First-principles data

According to HSE, Cs3Bi2Br9 (P-3m1) has a computed least direct gap of 3.15 eV, a computed band gap with spin-orbit coupling of 2.24 eV and a computed least direct gap with spin-orbit coupling of 2.40 eV. As measured, it has an optical gap of 2.6 eV (trigonal layered perovskite derivative, powder, UV-vis diffuse reflectance) and an optical gap of 2.84 eV (at the exciton peak, at room temperature, by spectroscopic ellipsometry, on a single crystal).